Computed values

Task: estimate the r2SCAN+rVV10 result for Sr4Sb2O in I4/mmm.
Answer: bulk modulus 39 GPa

Task: estimate the r2SCAN+rVV10 result for Ca2Zn(PO4)2·2H2O in P-1.
Answer: bulk modulus 97 GPa

Task: estimate the r2SCAN result for hexagonal Li2O2 in P63/mmc.
Answer: bulk modulus 81 GPa
Measurements on it find a bulk modulus of 94.77 GPa (powder, synchrotron XRD in a diamond anvil cell to 57 GPa).

Task: estimate the PBEsol result for D03 Fe3Ga.
Answer: bulk modulus 205 GPa

Q: What does LDA give for Ge5Ti6 in Ibam?
A: The bulk modulus is 151 GPa.

Q: What does r2SCAN give for pyrochlore Cd2Nb2O7?
A: The bulk modulus is 165 GPa.

Task: estimate the r2SCAN result for AlIr2O6 in P321.
Answer: bulk modulus 262 GPa

Task: estimate the r2SCAN result for Fe3Ni13 in P4/mmm.
Answer: bulk modulus 211 GPa

Q: What does r2SCAN give for CdNi in Fd-3m?
A: The bulk modulus is 106 GPa.

Q: What does r2SCAN give for LuNbO4 in P4/mmm?
A: The bulk modulus is 248 GPa.

Task: estimate the r2SCAN+rVV10 result for Pb2TeSe in R-3m.
Answer: bulk modulus 49 GPa

Q: What does r2SCAN+rVV10 give for kesterite Cu2Se4SiZn?
A: The bulk modulus is 75 GPa.

Task: estimate the r2SCAN result for Ag2AlBS4 in I-4.
Answer: bulk modulus 83 GPa

Task: estimate the r2SCAN result for Mn2Al in I4/mmm.
Answer: bulk modulus 87 GPa

Task: estimate the r2SCAN result for AlFe8Nb3 in P3m1.
Answer: bulk modulus 162 GPa

Task: estimate the r2SCAN result for BaLa2PtO5 in P4/mbm.
Answer: bulk modulus 125 GPa

Q: What does r2SCAN+U give for CrCuO4 in Cmcm?
A: The bulk modulus is 82 GPa.

Q: What does r2SCAN give for C4HfZr4 in I4/m?
A: The bulk modulus is 191 GPa.

Q: What does r2SCAN give for Ag2MgS2Se2Si in C2?
A: The bulk modulus is 57 GPa.

Task: estimate the r2SCAN result for AlCdCuTe3 in Cm.
Answer: bulk modulus 49 GPa

Task: estimate the r2SCAN result for CNNaO in Cm.
Answer: bulk modulus 27 GPa

Q: What does r2SCAN give for Ca2Mn2Ni15 in R-3m?
A: The bulk modulus is 144 GPa.

Q: What does r2SCAN give for As4Mn3Rh in P2/m?
A: The bulk modulus is 90 GPa.

Q: What does r2SCAN give for Hf3O10Sr4 in I4/mmm?
A: The bulk modulus is 153 GPa.

Q: What does r2SCAN+rVV10 give for Ti2O(PO4)2·2H2O in P-1?
A: The bulk modulus is 41 GPa.

Q: What does PBEsol give for Cu3Ti2 in P4/nmm?
A: The bulk modulus is 154 GPa.

Q: What does r2SCAN give for CCoPr2 in Immm?
A: The bulk modulus is 50 GPa.

Task: estimate the r2SCAN result for defect chalcopyrite Ga2Se4Zn.
Answer: bulk modulus 44 GPa
As measured, Ga2Se4Zn (defect stannite, I-42m) has a bulk modulus of 47 GPa (powder, 300 K, high-pressure X-ray diffraction).

Task: estimate the r2SCAN result for CaMnO4Sr in I4mm.
Answer: bulk modulus 148 GPa

Q: What does r2SCAN give for MnRu3Si8 in C2/m?
A: The bulk modulus is 191 GPa.

Q: What does r2SCAN give for NaAl(PO4)F in C2/c?
A: The bulk modulus is 119 GPa.

Task: estimate the r2SCAN+rVV10 result for Br3Cu2Rb in Cmcm.
Answer: bulk modulus 20 GPa